(1 1 0) CrMo4Ta3 surface (P4/mmm), slab thickness = 6.7 Å; HSEsol (remark: doubtful: it includes the strain energy of another functional's geometry); surface energy per unit area: 3.37 J m-2
B2NP (Pmc21), Te_P, 1 of 16 replaced; mTASK; calculated largest gap near E_F: 1.135 eV; calculated energy separation between the highest filled and lowest empty states: 0.000 eV
(1 1 0) CuRh3Sc4 surface (P4/mmm), slab thickness = 6.7 Å; PBEsol; electron work function: 3.97 eV
WC-type zirconium monotelluride; r²SCAN; average volume per atom: 24.3 Å3/atom [lab value: volume 23.68 Å³/atom (diffraction)]
(1 0 0) cobalt monogermanide surface (Pnma), slab thickness = 5.4 Å; BEEF-vdW; electron work function: 4.89 eV
Ga6Ti5Hf (Immm); HISS; D(E) averaged from about 0.4 eV below to about 0.4 eV above E_F: 0.427 states/eV per atom
Sn6Co4Y (I-42m); PBEsol; D(E) averaged from about 0.4 eV below to about 0.4 eV above E_F: 0.589 states/eV per atom
beta-B3Si, Mn_Si (site 1 of 2), 1 of 16 replaced; r²SCAN; a: 8.376 Å; lattice constant b: 12.59 Å; c: 6.203 Å; ⟨d_NN⟩ (dopant site, 2-fold coordination): 2.058 Å; change in average atomic volume: 0.373 %